1. Hf₂Ni₂Sn (space group P4₂/mnm): PBE unit-cell parameter a 7.070 Å, cell length c 6.748 Å [lab value: a = 7.031, c = 6.761 Å (single crystal, X-ray diffraction)]
2. layered Li₂MnO₃ (space group C2/m), +1.5% uniaxial strain along [100]: PBEsol (remark: not the ground state) unit-cell parameter a 4.967 Å, b 8.436 Å, cell length c 4.985 Å, mass per unit volume 3.951 g/cm^3, mean nearest-neighbor separation 1.936 Å, shortest center-to-vertex distance in the O coordination polyhedron 1.891 Å [lab value: Li2MnO3 (C2/m): a = 4.938, b = 8.542, c = 5.032 Å (synchrotron powder XRD, on the paper's own axes); unstrained Li2MnO3 (monoclinic, C2/m): density 3.9 g/cm³]
3. HfSnSe₄ (space group P3̄m1), +1.6% biaxial strain in the (0001) plane: PBE+D3(BJ) unit-cell parameter a 3.833 Å, cell length c 12.07 Å, mass per unit volume 6.632 g/cm^3, mean nearest-neighbor separation 2.710 Å, shortest center-to-vertex distance in the Sn coordination polyhedron 2.728 Å, longest center-to-vertex distance in the Sn coordination polyhedron 2.728 Å
4. AlVGe₂ (space group R3m), at 5 GPa: PBEsol unit-cell parameter a 3.925 Å, cell length c 15.34 Å, mass per unit volume 5.435 g/cm^3, mean nearest-neighbor separation 2.462 Å, shortest center-to-vertex distance in the V coordination polyhedron 2.473 Å, longest center-to-vertex distance in the V coordination polyhedron 2.691 Å